Calculated properties

Calculations on Bi_{Ru} in Ru₂ZrBa₃O₉ (P6₃/mmc, hexagonal) (1/4 substitution) with r2SCAN+D3(BJ) yield a density of states within about 0.4 eV of the Fermi energy of 0.401 states/eV per atom.

Calculations on Oᵢ× in RhIrBaO₆ (P312, trigonal) (27-site supercell) with vdW-DF-C09 yield a density of states within about 0.4 eV of the Fermi energy of 0.640 states/eV per atom.

With r2SCAN+SOC, we obtain for Au_{Pd} (site 2 of 5) in Sn₃Pd₁₂Ca (P4/mmm, tetragonal) (4.17% Au-doped) a density of states within about 0.4 eV of the Fermi energy of 0.409 states/eV per atom.

Calculations on Al_{Zn} (next to 1 Ca, 1 Pd and 12 Zn) in Zn₁₁PdCa (P-1, triclinic) (1/22 substitution) with r2SCAN+D3(BJ)-ATM+SOC yield a density of states within about 0.4 eV of the Fermi energy of 0.302 states/eV per atom.

With LDA, we obtain for AlCuAuMn (F-43m, cubic) (remark: doubtful) a density of states within about 0.4 eV of the Fermi energy of 0.360 states/eV per atom and a spin polarisation near the Fermi level of -18.12 %.

Calculations on Cd_{Sn} in A15 SnMo₃ (1/8 substitution) with LDA yield a density of states within about 0.4 eV of the Fermi energy of 0.579 states/eV per atom.

With SOGGA, we obtain for Mn5Co2 (C2/c) a density of states within about 0.4 eV of the Fermi energy of 1.188 states/eV per atom.

With r2SCAN+SOC, we obtain for Mo_{Pd} (site 1 of 2) in Pd₄PtSe₈ (R-3m, rhombohedral) (6.25% Mo-doped) a density of states within about 0.4 eV of the Fermi energy of 0.421 states/eV per atom.

Calculations on Co₂CaAs₂ (I4/mmm, tetragonal) with PBEsol yield a density of states within about 0.4 eV of the Fermi energy of 0.649 states/eV per atom, a spin polarisation near the Fermi level of 8.45 % and a largest local magnetic moment (spin contribution) of 0.599 μB. In experiments on Co2CaAs2 (I4/mmm), the ordered moment is 0.37 μB (for Co, 10 K, saturation magnetisation).

Calculations on PdIrCo₂Si₂ (P-4m2, tetragonal) with HSE06 yield a density of states within about 0.4 eV of the Fermi energy of 0.391 states/eV per atom.

Calculations on Bi_{Te} (site 1 of 3) in a sheet of V₂Te₃ (5.56% Bi-doped) with BEEF-vdW yield a density of states within about 0.4 eV of the Fermi energy of 0.627 states/eV per atom.

With r²SCAN, we obtain for Ni₄PdTi (F-43m, cubic) a density of states within about 0.4 eV of the Fermi energy of 1.010 states/eV per atom.

Calculations on Bᵢ× in Sc₄BBrCl₄ (C2/m, monoclinic) (30-site supercell) with OFR2 yield a density of states within about 0.4 eV of the Fermi energy of 0.342 states/eV per atom.

Calculations on Cu_{Zn}× (site 1 of 2) in Zn₂CuAg (I-4m2, tetragonal) (36-site supercell) with r2SCAN+SOC yield a density of states within about 0.4 eV of the Fermi energy of 0.235 states/eV per atom.

Calculations on Ga_{Cu}× in Ga₂CuPtCa (I-4m2, tetragonal) (25-site supercell) with HSE06 yield a density of states within about 0.4 eV of the Fermi energy of 0.374 states/eV per atom.

With HSE06, we obtain for Cu_{Ir} in iridium monoboride (Cmcm, orthorhombic) (1/16 substitution) a density of states within about 0.4 eV of the Fermi energy of 0.128 states/eV per atom.